{"formula": "hafnium zirconium oxide (HfZrO4)", "sg": "No. 88", "case": "ε_[001] = +1.5%, uniaxial", "xc": "DFT (r2SCAN)", "lattice constant a [Å]": 5.059, "lattice constant c [Å]": 10.56, "density [g/cm³]": 8.204, "mean distance to the nearest neighbour [Å]": 2.046, "shortest distance from O to its first shell of neighbours [Å]": 2.040, "longest distance from O to its first shell of neighbours [Å]": 2.077}
{"formula": "delafossite InAgO2", "sg": "R-3m", "xc": "DFT (r2SCAN)", "volume [Å³/atom]": 14.8, "experiment": "volume 14.63 Å³/atom (diffraction)"}
{"formula": "FeNiB2", "sg": "Pmc21", "xc": "LAK", "remark": "doubtful", "density of states within about 0.2 eV of the Fermi level [states/eV per atom]": 0.140}
{"formula": "HfSi4Ge5", "sg": "No. 119", "xc": "SevenNet-0 (machine-learned potential)", "lowest optical phonon at the zone centre (negative if imaginary) [cm⁻¹]": 24.43}
{"formula": "α-AgSbS2", "sg": "C2/c", "case": "+0.75% uniaxial strain along [001]", "xc": "DFT (r2SCAN)", "lattice constant a [Å]": 12.76, "lattice constant b [Å]": 4.599, "lattice constant c [Å]": 13.36, "density [g/cm³]": 5.035, "mean distance to the nearest neighbour [Å]": 2.456, "shortest distance from Ag to its first shell of neighbours [Å]": 2.390, "experiment": "AgSbS2 (C2/c): a = 12.859, c = 13.227 Å (295 K, powder XRD, on the paper's own axes); unstrained AgSbS2 (miargyrite, C2/c): density 5.2 g/cm³"}
{"formula": "In3GaSe3S", "sg": "No. 156", "case": "-1% (0001) biaxial strain", "xc": "hybrid DFT (HSE06)", "computed band gap [eV]": 1.38}
{"formula": "BaBPF10", "sg": "No. 189", "case": "+1.5% equibiaxial strain in (0001), other strain components zero", "xc": "PET-OMAD-S (machine-learned potential)", "energy relative to the unstrained cell [meV/atom]": 1.468, "mean in-plane stress, positive in tension [GPa]": 1.003}
{"formula": "SnSiO4", "sg": "No. 65", "xc": "GW (G0W0@PBE)", "computed band gap [eV]": 3.70}
{"formula": "lithium carbide (LiC)", "sg": "No. 71", "xc": "DFT-PBEsol", "computed smallest direct gap [eV]": 3.415}
{"formula": "intermetallic Zr6AgGa2", "sg": "No. 189", "xc": "SevenNet-0 (machine-learned potential)", "lowest optical phonon at the zone centre (negative if imaginary) [cm⁻¹]": 53.09}
{"formula": "indium gallium arsenide (In2GaAs3)", "sg": "No. 156", "case": "keeping the In2GaP3 lattice", "xc": "DFT (r2SCAN)", "computed band gap [eV]": 0.36}
{"formula": "NiPtGeSi", "sg": "Pmn21", "xc": "DFT-PBE", "computed band gap [eV]": 0.00}